Computed values

* SnSi6Ge7 (C2), B substituting for Si (site 3 of 3), 16.7% B: PBEsol calculated widest gap in the density of states around EF 0.312 eV, calculated energy separation between the highest filled and lowest empty states 0.000 eV
* SnSiC2 (P3m1), Al substituting for Sn (site 1 of 3), 1 in 9: HSE06 calculated widest gap in the density of states around EF 1.445 eV, calculated energy separation between the highest filled and lowest empty states 0.000 eV
* SrCa3F8 (Pm-3m), O_F defect, 12.5% O doping: HSE06@PBE calculated widest gap in the density of states around EF 4.142 eV, calculated energy separation between the highest filled and lowest empty states 2.947 eV, net spin magnetization integrated over the cell 1 μ_B, largest local magnetic moment (spin contribution) 0.495 μ_B
* CuPt-ordered Ga2PAs, neutral V_P defect, 28 atoms/cell: PBEsol calculated widest gap in the density of states around EF 0.657 eV, calculated energy separation between the highest filled and lowest empty states 0.000 eV [experimental value: undoped Ga2PAs (alloy, F-43m): band gap = 2.0 eV (300 K)]
* ceria (CeO2) (I41/amd): PBE0 calculated widest gap in the density of states around EF 4.340 eV, calculated energy separation between the highest filled and lowest empty states 4.340 eV [experimental value: CeO2 (fluorite, Fm-3m): band gap = 3.25 eV (powder, diffuse reflectance)]
* B-niobium pentoxide: WC calculated widest gap in the density of states around EF 2.476 eV, calculated energy separation between the highest filled and lowest empty states 2.476 eV [experimental value: Nb2O5 (phase not stated): band gap = 3.48 eV]
* Pb2Sn4S3Se3 (Pm), neutral V_S defect (site 1 of 3), 24 atoms/cell: r2SCAN calculated widest gap in the density of states around EF 0.531 eV, calculated energy separation between the highest filled and lowest empty states 0.531 eV
* Ga5AlP2As4 (Pm): SCAN calculated widest gap in the density of states around EF 1.274 eV, calculated energy separation between the highest filled and lowest empty states 1.274 eV
* GeSi3O8 (Cmmm): PBE calculated widest gap in the density of states around EF 3.691 eV, calculated energy separation between the highest filled and lowest empty states 3.691 eV
* chalcopyrite copper aluminum diselenide: LDA calculated widest gap in the density of states around EF 0.883 eV, calculated energy separation between the highest filled and lowest empty states 0.883 eV [experimental value: band gap = 2.67 eV (chalcopyrite, 298 K)]
* willemite-II silicon nitride (I-43d), neutral V_N defect, 28 atoms/cell: r2SCAN calculated widest gap in the density of states around EF 2.117 eV, calculated energy separation between the highest filled and lowest empty states 0.000 eV [experimental value: undoped Si3N4 (cubic spinel, Fd-3m): band gap = 4.8 eV (powder, soft X-ray absorption and emission spectroscopy)]
* glaserite-type K3NaSe2O8: HSEsol calculated widest gap in the density of states around EF 5.872 eV, calculated energy separation between the highest filled and lowest empty states 5.872 eV
* Ga3Al3As5Sb (P3m1), neutral As_Sb defect, 48 atoms/cell: HSE03 calculated widest gap in the density of states around EF 0.777 eV, calculated energy separation between the highest filled and lowest empty states 0.777 eV
* SnGeBi4Te8 (P-1), P_Te defect (site 2 of 4), site fraction 1/16: r2SCAN calculated widest gap in the density of states around EF 0.720 eV, calculated energy separation between the highest filled and lowest empty states 0.000 eV
* Cd2SnGeO6 (R3): HSE06 calculated widest gap in the density of states around EF 2.188 eV, calculated energy separation between the highest filled and lowest empty states 2.188 eV
* GaAl4Sb5 (R3m): r2SCAN calculated widest gap in the density of states around EF 0.990 eV, calculated energy separation between the highest filled and lowest empty states 0.990 eV [experimental value: Al0.8Ga0.2Sb (alloy, F-43m): band gap = 1.49 eV (300 K, cast ingot, p-type 8.6e17 to 2.8e18 cm-3, optical)]